RuLaBa2O6 in P-1, lutetium-for-barium substitution (Lu_Ba), dopant: Lu, 12.5%
functional: DFT (PBEsol)
remark: not the ground state; doubtful: differences from other cells or methods may come from unequal k-meshes, smearings or other settings
maximum spin magnetic moment on a single atom: 1.594 μB

InAu2Ba in R-3m, neutral gold vacancy (V_Au), 32-atom supercell
functional: r2SCAN meta-GGA
density of electronic states g(E) within roughly 0.4 eV on either side of the Fermi level: 0.531 states/eV per atom

FeMnTi2 in P4/mmm
functional: SevenNet-0 (machine-learned potential)
modulus of rigidity (Hill average): 52.93 GPa
Young's modulus (Voigt–Reuss–Hill average): 143.1 GPa
single-crystal elastic constant C11: 291.3 GPa
single-crystal elastic constant C12: 94.15 GPa
single-crystal elastic constant C13: 96.27 GPa
single-crystal elastic constant C33: 295.3 GPa

CuAu-I-type PdMn
functional: r2SCAN meta-GGA
lattice constant a: 2.900 Å
c: 3.539 Å
expt.: a = 2.877, c = 3.585 Å (diffraction)

A15 IrV3, arsenic-for-iridium substitution (As_Ir), site fraction 1/8
functional: r2SCAN meta-GGA
substitutional energy: 0.59 eV

Sr3Si2As4 in C2/c
functional: r2SCAN meta-GGA
ΔEf: -1.01 eV per atom

ordered Cd0.6Zn0.4Se0.2Te0.8(11-20) in R3m, 4.4 Å thin film
functional: DFT (PBEsol)
surface energy: 0.24 J/m2

SnMnSr3O7 in I4mm
functional: PET-OMat-S (machine-learned potential)
remark: not the ground state
average volume per atom: 13.8 Å^3/atom

Pt2SnO6 in C2/m
functional: rVV10
ΔEf: -0.95 eV per atom

CuAu2Pd5 in Pbam, neutral palladium vacancy (V_Pd) (site 3 of 3), 32-atom supercell, elemental reference states
functional: r²SCAN+SOC
remark: doubtful: it includes the strain energy of another functional's geometry
defect formation energy: 1.20 eV

ScNaRb2Br6 in I4/m, neutral bromine vacancy (V_Br) (4-fold site), 30-atom supercell
functional: HSE06 hybrid DFT
calculated largest spacing between adjacent energy levels near the Fermi level: 3.838 eV
calculated occupied-unoccupied gap: 0.048 eV
total magnetization of the cell: 1 μB
maximum spin magnetic moment on a single atom: 0.690 μB

CuNiPd(110) in I4mm, 3.7 Å thin film
functional: r2SCAN meta-GGA
work function Φ: 4.85 eV

PbSe(10-10) in P63/mmc, 14.6 Å thin film
functional: DFT-LDA
remark: doubtful: it includes the strain energy of another functional's geometry
surface energy: 0.40 J/m2

Sn2Mo2S5Se3 in Cm
functional: HSE06+D3
lattice constant a: 13.20 Å
b lattice parameter: 3.399 Å
c: 12.22 Å
mass density: 5.166 g/cm3
⟨dNN⟩: 2.445 Å
lattice parameter β (conventional cell): 104.3 °

In6NP4As in R3, silicon-for-phosphorus substitution (Si_P) (site 2 of 2), site fraction 1/8
functional: r²SCAN+SOC
remark: doubtful: it includes the strain energy of another functional's geometry
substitutional energy: 2.00 eV

CaSnO3 in R-3, Sc substituting for Sn, 1 in 8
functional: DFT-LDA
remark: doubtful: it includes the strain energy of another functional's geometry
substitutional energy: -2.01 eV

In2CoSc3(110) in P4/mmm, 9.0 Å thin film
functional: DFT-LDA
density of electronic states g(E) within roughly 0.2 eV on either side of the Fermi level: 0.931 states/eV per atom
maximum spin magnetic moment on a single atom: 0.001 μB

In3Pd12Pt in P4/mmm, cadmium-for-indium substitution (Cd_In) (site 1 of 2), site fraction 1/6
functional: r2SCAN meta-GGA
density of electronic states g(E) within roughly 0.4 eV on either side of the Fermi level: 0.916 states/eV per atom

In2Sn in C2/m, (001) surface, 13.0 Å film
functional: MS-B86bl
work function Φ: 4.03 eV

Al3Cu2NiHfSc2(010) in Amm2, 12.0 Å thin film
functional: DFT (PBEsol)
density of electronic states g(E) within roughly 0.2 eV on either side of the Fermi level: 0.667 states/eV per atom

ordered In0.5Ga0.5As0.375Sb0.625 in Cm
functional: optB86b-vdW
remark: doubtful: it includes the strain energy of another functional's geometry
ΔEf: -0.12 eV per atom

AgTaS2 in P63/mmc, neutral tantalum vacancy (V_Ta), 32-atom supercell, elemental reference states
functional: mBEEF
remark: doubtful: it includes the strain energy of another functional's geometry
defect formation energy: 4.30 eV

VSb2Se4 in P-1
functional: PBEsol+DMFT
long-time d-shell moment in the paramagnet (maximum over sites): 3.007 μB
maximum equal-time d-shell moment: 3.137 μB

Cu4Ge2Te5Se in P1
functional: AM05
density of electronic states g(E) within roughly 0.4 eV on either side of the Fermi level: 0.277 states/eV per atom